BiPO4 in Cm
functional: DFT-r2SCAN
V/N: 13.4 Å3/atom
experiment: BiPO4 (P21/m): volume 13.44 Å³/atom (diffraction)

cubic potassium technetium oxide KTcO3 in #221
functional: DFT-r2SCAN
V/N: 11.7 Å3/atom

orthorhombic thallium cadmium telluride Tl2CdTe2 in #36
functional: r2SCAN+rVV10
V/N: 35.2 Å3/atom

tetragonal NaAlSiO4 in #82
functional: DFT-r2SCAN
V/N: 13.3 Å3/atom
experiment: NaAlSiO4 (P32): volume 13.44 Å³/atom (300 K, diffraction)

trigonal BaBeGeO4 in #143
functional: DFT-r2SCAN
V/N: 14.6 Å3/atom

orthorhombic HfZr2Co intermetallic in #63
functional: DFT-r2SCAN
V/N: 19.6 Å3/atom

hexagonal HfBe2 intermetallic in #191
functional: r2SCAN+rVV10
V/N: 13.0 Å3/atom

NaCl-type ThN
functional: DFT-r2SCAN
V/N: 17.3 Å3/atom
experiment: volume 17.01 Å³/atom (diffraction)

orthorhombic YCu2 intermetallic in #74
functional: DFT-r2SCAN
V/N: 17.6 Å3/atom
experiment: volume 18.07 Å³/atom (diffraction)

monoclinic NaSbS2 in #7
functional: DFT-HSE06
V/N: 25.2 Å3/atom
experiment: NaSbS2 (P-1): volume 23.95 Å³/atom (diffraction)

rhombohedral Cs2Ag3BH4 in #160
functional: r2SCAN+rVV10
V/N: 21.7 Å3/atom

orthorhombic tantalum antimonide TaSb in #62
functional: DFT-r2SCAN
V/N: 21.2 Å3/atom

trigonal sodium gold sulfide NaAu3S2 in #164
functional: r2SCAN+rVV10
V/N: 24.2 Å3/atom

tetragonal Sr3Be2P2F4 in #139
functional: DFT-r2SCAN
V/N: 16.3 Å3/atom

LiAuAl2Te4 in I-4
functional: DFT-r2SCAN
V/N: 29.9 Å3/atom

orthorhombic thorium beryllium hydride ThBe2H2 in #53
functional: DFT-r2SCAN
V/N: 11.3 Å3/atom